Simulation summary

Q: What does DFT-r2SCAN give for RbBiHf2O6 [R3]?
A: The ion-clamped dielectric constant is 4.49, the frequency of the lowest Γ-point optical mode is 61 cm-1 and the max. Gamma-point phonon frequency (incl. LO/TO splitting) is 821 cm-1.

Task: estimate the DFT-HSE06 result for monoclinic Na2(H2O2)2(O2) [C2/m].
Answer: ion-clamped dielectric constant 1.88, frequency of the lowest Γ-point optical mode 49 cm-1 and max. Gamma-point phonon frequency (incl. LO/TO splitting) 2765 cm-1

Q: What does DFT-r2SCAN give for triclinic CdAlCl4 [P-1]?
A: The ion-clamped dielectric constant is 3.04.

Q: What does DFT-r2SCAN give for orthorhombic TlAgTe [Pnma]?
A: The ion-clamped dielectric constant is 15.32.

Q: What does DFT-r2SCAN give for Cs2TlGaF6 [Fm-3m]?
A: The ion-clamped dielectric constant is 2.56, the frequency of the lowest Γ-point optical mode is 48 cm-1 and the max. Gamma-point phonon frequency (incl. LO/TO splitting) is 525 cm-1.

In the lab, MoS2 (P63/mmc) shows an electronic permittivity of 15.2 (single crystal, in the basal plane, oscillator fit to polarized infrared reflectance).
Task: estimate the DFT-r2SCAN result for 3R-MoS2 [R3m].
Answer: ion-clamped dielectric constant 11.85

Task: estimate the DFT-r2SCAN result for orthorhombic Ca5MgP4 [Pnma].
Answer: ion-clamped dielectric constant 7.28

Task: estimate the DFT-r2SCAN result for KTl2AlF6 [Fm-3m].
Answer: ion-clamped dielectric constant 2.72, frequency of the lowest Γ-point optical mode -47 cm-1 and max. Gamma-point phonon frequency (incl. LO/TO splitting) 629 cm-1

Q: What does DFT-r2SCAN give for ScB3O6 [Ibam]?
A: The ion-clamped dielectric constant is 3.41.

Task: estimate the DFT-r2SCAN result for orthorhombic scandium oxyhydroxide [Pmn2_1].
Answer: ion-clamped dielectric constant 3.82, frequency of the lowest Γ-point optical mode 164 cm-1, max. Gamma-point phonon frequency (incl. LO/TO splitting) 3214 cm-1 and mean polar phonon frequency 323 cm-1

Task: estimate the DFT-r2SCAN result for orthorhombic RbSrHfF7 [Cmcm].
Answer: ion-clamped dielectric constant 2.05, frequency of the lowest Γ-point optical mode -59 cm-1 and max. Gamma-point phonon frequency (incl. LO/TO splitting) 589 cm-1

Q: What does DFT-r2SCAN give for trigonal SrMg2Cl6 [P-31m]?
A: The ion-clamped dielectric constant is 2.73.

Q: What does DFT-r2SCAN give for monoclinic BeGeF4 [P2_1]?
A: The ion-clamped dielectric constant is 2.36, the frequency of the lowest Γ-point optical mode is 50 cm-1 and the max. Gamma-point phonon frequency (incl. LO/TO splitting) is 969 cm-1.

Task: estimate the DFT-r2SCAN result for rhombohedral NaInSe2 [R-3m].
Answer: ion-clamped dielectric constant 6.47, lowest optical phonon frequency 95 cm-1, max. Gamma-point phonon frequency (incl. LO/TO splitting) 223 cm-1, refractive index for light polarised along the slowest principal axis 2.67 and average In BEC 3.36 e

In the lab, MgS (rock-salt, Fm-3m) shows an electronic permittivity of 5.11.
Q: What does DFT-r2SCAN give for B4 magnesium sulfide?
A: The ion-clamped dielectric constant is 3.76, the frequency of the lowest Γ-point optical mode is 92 cm-1, the max. Gamma-point phonon frequency (incl. LO/TO splitting) is 436 cm-1 and the mean polar phonon frequency is 333 cm-1.

Task: estimate the DFT-r2SCAN result for double perovskite barium zinc tungstate.
Answer: ion-clamped dielectric constant 4.57, frequency of the lowest Γ-point optical mode 120 cm-1, max. Gamma-point phonon frequency (incl. LO/TO splitting) 813 cm-1 and mean polar phonon frequency 161 cm-1

Q: What does DFT-r2SCAN give for LiThCuP2 [P3m1]?
A: The ion-clamped dielectric constant is 13.92, the frequency of the lowest Γ-point optical mode is 93 cm-1 and the max. Gamma-point phonon frequency (incl. LO/TO splitting) is 487 cm-1.

Q: What does DFT-r2SCAN give for monoclinic sodium hexafluorohafnate [P2_1/c]?
A: The ion-clamped dielectric constant is 2.10, the frequency of the lowest Γ-point optical mode is 32 cm-1 and the max. Gamma-point phonon frequency (incl. LO/TO splitting) is 564 cm-1.

Q: What does DFT-r2SCAN give for ZrCl4 [P2/c]?
A: The ion-clamped dielectric constant is 3.15.

Task: estimate the DFT-r2SCAN result for monoclinic Na3Mg2TaO6 [C2/m].
Answer: ion-clamped dielectric constant 3.20, frequency of the lowest Γ-point optical mode 157 cm-1 and max. Gamma-point phonon frequency (incl. LO/TO splitting) 711 cm-1

Task: estimate the DFT-r2SCAN result for monoclinic Nd6Ti8O25 [C2/c].
Answer: ion-clamped dielectric constant 5.38, frequency of the lowest Γ-point optical mode -31 cm-1 and max. Gamma-point phonon frequency (incl. LO/TO splitting) 1036 cm-1

Q: What does DFT-PBEsol give for cubic Li4Ba3SrF12 [Im-3m]?
A: The ion-clamped dielectric constant is 2.64, the frequency of the lowest Γ-point optical mode is 33 cm-1 and the max. Gamma-point phonon frequency (incl. LO/TO splitting) is 514 cm-1.

Task: estimate the DFT-r2SCAN result for KAuPo2 [P4/mbm].
Answer: ion-clamped dielectric constant 12.82

Task: estimate the DFT-r2SCAN result for orthorhombic LiMgVO4 [Cmcm].
Answer: ion-clamped dielectric constant 3.41, frequency of the lowest Γ-point optical mode 116 cm-1, max. Gamma-point phonon frequency (incl. LO/TO splitting) 985 cm-1, lowest IR-active phonon frequency 193 cm-1 and static birefringence 0.74

Task: estimate the DFT-r2SCAN result for cubic InAl3As4 [P-43m].
Answer: ion-clamped dielectric constant 8.95

Q: What does DFT-r2SCAN give for tetragonal AgInGeS4 [I-4]?
A: The ion-clamped dielectric constant is 6.07, the frequency of the lowest Γ-point optical mode is 53 cm-1 and the max. Gamma-point phonon frequency (incl. LO/TO splitting) is 404 cm-1.

Q: What does DFT-r2SCAN give for trigonal MgBe3Ge2O8 [P3]?
A: The ion-clamped dielectric constant is 2.40.

Q: What does DFT-r2SCAN give for orthorhombic CsHgScSe3 [Pnma]?
A: The ion-clamped dielectric constant is 6.34.

Task: estimate the DFT-r2SCAN result for cubic KCaCoH6 [F-43m].
Answer: ion-clamped dielectric constant 3.49, frequency of the lowest Γ-point optical mode 148 cm-1, max. Gamma-point phonon frequency (incl. LO/TO splitting) 1822 cm-1 and mean polar phonon frequency 162 cm-1

Q: What does DFT-r2SCAN give for orthorhombic Rb2AuAs [Cmcm]?
A: The ion-clamped dielectric constant is 6.15.

Q: What does DFT-r2SCAN give for LiScMg2Sn2 [P-4m2]?
A: The ion-clamped dielectric constant is 14.21, the frequency of the lowest Γ-point optical mode is 84 cm-1 and the max. Gamma-point phonon frequency (incl. LO/TO splitting) is 308 cm-1.

Task: estimate the DFT-r2SCAN result for CaPb3F8 [Pm-3m].
Answer: ion-clamped dielectric constant 2.96, lowest optical phonon frequency 56 cm-1 and highest vibrational frequency 366 cm-1